compound; symmetry; system; measured; theory; remark; result
GaIn2P3; P3m1; neutral indium vacancy defect (site 1 of 2), 24-atom supercell, elemental reference states; -; DFT (PBEsol); doubtful; formation energy E_f 3.81 eV
InGa3Te2Se2; P3m1; neutral In interstitial, 32-atom cell, from the pure elements; -; MACE-MPA-0+D3(BJ) (machine-learned potential); -; formation energy E_f 0.94 eV
Cs2LiAgCl4; P4mm; -; -; DFT (PBEsol); -; "hole effective mass mh* harmonically averaged over directions 1.606 m₀; shear modulus (VRH average) 6.79 GPa; Young's modulus (Voigt–Reuss–Hill average) 18.34 GPa; largest normal-mode wavenumber at the simulation cell's Brillouin-zone center 378.9 cm-1; polycrystalline Poisson's ratio ν (Hill average) 0.349"
TiSn2O6; C2; -; -; DFT (PBEsol); -; E_f -2.10 eV atom⁻¹
MoNbSe8W2; Pmm2; -; -; DFT (PBE); -; density of states N(E) averaged over approximately EF ± 0.4 eV 0.255 states/eV per atom
CdHgS2 (100); Pmn2_1; film thickness 6.2 Å; -; DFT-LDA; doubtful: it includes the strain energy of another functional's geometry; surface energy 0.43 J m⁻²
Ti2Co2NiSi4; P3m1; (11-20) surface, 7.5 Å film; -; DFT (PBEsol); -; density of states N(E) averaged over approximately EF ± 0.2 eV 0.720 states/eV per atom
As4In6PSb; Cm; neutral antimony antisite on the indium site (site 4 of 4), 36-atom supercell, elemental reference states; -; SevenNet-l3i5 (machine-learned potential); -; formation energy E_f 1.16 eV
ZrTiN2; P3m1; -; -; r2SCAN meta-GGA; -; "length of lattice vector a 3.069 angstrom; cell length c 5.305 angstrom"
Ge2HfO8Zr; I-4; neutral germanium vacancy defect (site 1 of 2), 24-atom supercell, elemental reference states; -; PET-OMat-S (machine-learned potential); -; formation energy E_f 10.39 eV
Hf4S10Zr; C2/m; -; -; SevenNet-0+D3(BJ) (machine-learned potential); without LO-TO splitting; top zone-centre optical mode 339 cm-1
β1-Ni3Si (111); -; film thickness 10.1 Å; -; DFT-LDA; doubtful: it includes the strain energy of another functional's geometry; surface energy 2.45 J m⁻²
BiS3Sb3Te3; Cm; freestanding sheet, 2-layer slab; -; r2SCAN+D3(BJ); doubtful; ionization potential 5.32 eV
Li2SnN2; P-3m1; (10-11) surface, 7.6 Å film; -; DFT (PBE); -; ionization potential 3.87 eV
CsCl-type LiPd; Pm-3m; Ag substituting for Pd, 1 in 16; -; vdW-DF2; -; density of states N(E) averaged over approximately EF ± 0.4 eV 0.254 states/eV per atom
Mo3S8W; Pmm2; neutral molybdenum self-interstitial, 24-atom supercell, elemental reference states; -; PET-OMat-S (machine-learned potential); doubtful: it includes the strain energy of another functional's geometry; formation energy E_f 1.68 eV
polar orthorhombic HfO2; Pca2_1; -; HfO2 (monoclinic, P21/c): smallest direct gap 5.61 eV (powder, 300 K, diffuse reflectance); DFT (PBE); -; calculated smallest direct gap 4.551 eV
TiSiC2; R3m; neutral Si-on-C antisite (next to 1 Si and 3 Ti), under -1% of biaxial strain in the (0001) plane (on the ordered crystal's own axes), 64-atom cell; -; HSE06 hybrid DFT; -; "calculated maximum bandgap in the neighbourhood of the Fermi energy 1.622 eV; calculated energy gap between occupied and unoccupied states 1.622 eV"
Mo4SSe7; R3m; -; -; DFT-LDA; -; mean atomic volume 19.3 Å³/atom
O8SiSnZn4; I-4; lithium incorporated on the zinc sublattice, 1 out of 8; -; DFT (PBEsol); -; substitution energy E_sub 0.72 eV
MgZnSSe; R3m; (11-20) surface, 6.0 Å film; -; r2SCAN meta-GGA; -; ionization potential 6.21 eV
Bi2S3Sb2Te3; Cm; -; -; PBE+D3(BJ); -; hole effective mass mh* harmonically averaged over directions 0.245 m₀
β-Ge3N4; P6_3/m; -; -; DFT (PBE); -; mean atomic volume 12.7 Å³/atom
S2SiTa2; R-3m; freestanding sheet, 1-layer slab; -; DFT (PBE); -; work function φ 5.07 eV
VCo4Ni3Si4; Pm; Cu substituting for Co (site 4 of 4), 25% Cu; -; DFT-LDA; -; "density of states N(E) averaged over approximately EF ± 0.4 eV 0.765 states/eV per atom; degree of spin polarisation around EF -1.05 %; cell spin magnetic moment 0.440 μ_B; maximum spin magnetic moment on a single atom 0.153 μ_B"
Al2PSb; P-4m2; neutral phosphorus vacancy defect, 32-site supercell; -; DFT (PBE); -; calculated energy gap between occupied and unoccupied states 0.000 eV
B19 IrW (100); -; film thickness 6.7 Å; -; DFT-LDA; doubtful: it includes the strain energy of another functional's geometry; surface energy 3.57 J m⁻²
Ge-IV; -; neutral argon interstitial defect, 32-atom supercell, elemental reference states; -; DFT (PBEsol); -; formation energy E_f 3.20 eV
BiSbTe3; R3m; freestanding sheet, 3-layer slab; -; PBE+D3(BJ); doubtful; ionization potential 4.69 eV
SnGeS2; Cm; (010) surface, 3.9 Å film; -; DFT-LDA; -; E_vac − E_CBM 4.00 eV
GaInN3Sc; P3m1; -; -; DFT (PBEsol); -; static relative permittivity 46.9
alpha-Sr2CrO4; I4/mmm; (001) surface, 6.3 Å film; -; r2SCAN meta-GGA; -; magnetic moment per atom 0.29 Bohr magnetons per atom